First-principles data

Within DFT-HSE06, Sc5BiSe4 [Immm] (remark: doubtful: it includes the strain energy of another functional's geometry) is found to have a formation energy per atom of -1.53 eV/atom.

When unstrained Bi2Se2Te (R-3m) is measured, the volume is 29.43 Å³/atom (diffraction). Within rev-vdW-DF2, Bi2Se2Te [R3m, rhombohedral] (biaxial ε_∥ = +2%, (0001) plane) is found to have a V/N of 31.3 Å³ per atom.

CoPtRu2Si5 [P3m1] was studied in RPA@r²SCAN, where its formation energy per atom equals -0.20 eV/atom.

As measured, NiSi (Pnma) has a volume of 12.10 Å³/atom (diffraction). NiSi [C2/m, monoclinic] was studied in CHGNet 0.3.0 (machine-learned potential), where its V/N equals 12.1 Å³ per atom.

Ag2TlSe2 [I4/mmm, tetragonal] (keeping the Cu2TlSe2 lattice) was studied in DFT-r2SCAN, where its mean nearest-neighbour distance equals 2.790 angstrom and its mean distance between the silver site and the 8 closest atoms equals 2.705 angstrom.

Within MACE-MPA-0 (machine-learned potential), ScZn2SbO6 [R3, rhombohedral] is found to have a formation energy per atom of -2.11 eV/atom.

C14 TiCr2 (under biaxial strain of -3% in the (0001) plane, other dimensions fixed) was studied in HISS, where its theoretical bandgap equals 0.00 eV.

Within optB88-vdW, Co2NiMoO6 [R3, rhombohedral] is found to have a highest spin moment of any atom of 2.038 μ_B.